DFT results

According to LDA, hexagonal La2O2S ((0001) biaxial strain, ε = +1.6%) has a computed direct band gap of 3.069 eV.
According to PET-OMat-S (machine-learned potential), CaSnN2 (R-3m) has a cell volume per atom of 20 Å3/atom.
According to PBEsol, InAlP2 (P-4m2) has an electron effective mass of 0.33 m_0.
At the PBEsol level, NbMoCo6 (P-6m2) shows a cell volume per atom of 11 Å3/atom.
According to Tersoff (force field), B3 ZnO ((001) in-plane biaxial strain of +1.5%, no out-of-plane cell relaxation) has a strain-induced change in total energy of 5.025 meV atom⁻¹ and a direction-averaged in-plane stress σ_ip (positive for tension) of 4.393 GPa.
According to PBEsol, GeSi3 (P3m1) (-1% uniaxial strain parallel to [0001]) has a single-crystal elastic constant C33 of 207.3 GPa, a single-crystal elastic constant C44 of 45.99 GPa, a strain-induced change in total energy of 1.253 meV atom⁻¹, a uniaxial stress σ (positive in tension) of -1.948 GPa, a Poisson's ratio (Hill) of 0.231 and a longitudinal sound speed in the polycrystalline material of 7.283 km s⁻¹.
According to PBE, TaNbMo (I4mm) has a density of states N(E) averaged over approximately E_F ± 0.2 eV of 0.938 states/eV per atom, a Fermi velocity averaged over the Fermi surface of 4.976 10⁵ m/s, a direction-averaged Drude plasma frequency of 6.882 eV, an intraband plasma energy for polarisation parallel to the basal plane of 7.405 eV, a ħω_p,c of 5.694 eV and a ρ × λ (directional average) of 6.749 10⁻¹⁶ Ω m².
At the PET-OMAD-S (machine-learned potential) level, chernovite (YAsO4) shows a cell volume per atom of 13 Å3/atom. In the lab, it shows a volume of 12.40 Å³/atom (diffraction).
According to PBEsol, Zr2Ag (I4/mmm) has a density of states N(E) averaged over approximately E_F ± 0.2 eV of 0.626 states/eV per atom, a Fermi velocity averaged over the Fermi surface of 4.164 10⁵ m/s, a direction-averaged Drude plasma frequency of 4.149 eV, an intraband plasma energy for polarisation parallel to the basal plane of 3.970 eV, a ħω_p,c of 4.486 eV and a ρ × λ (directional average) of 14.12 10⁻¹⁶ Ω m².
According to PBEsol, BN (F-43m) (4 GPa) has a lattice constant a of 3.595 Å, a ρ_calc of 3.548 g/cm3, a ⟨d_NN⟩ of 1.557 Å, a d_min(N–first shell) of 1.557 Å, a distance from nitrogen to the furthest atom in its first coordination sphere of 1.557 Å and a dilatation ΔV/V of -1.012 %. Experimentally, BN (cubic (cBN), F-43m) at ambient pressure has a density of 3.43 g/cm³ (293 K). Experimentally, BN (zincblende, F-43m) at ambient pressure has a = 3.61 Å (300 K).
At the HSE06@PBE level, K3IO (Pm-3m) shows a computed band gap E_g of 2.6 eV.
According to MACE-MPA-0 (machine-learned potential), TaWMoRu (F-43m) has an incompressibility of 294 GPa.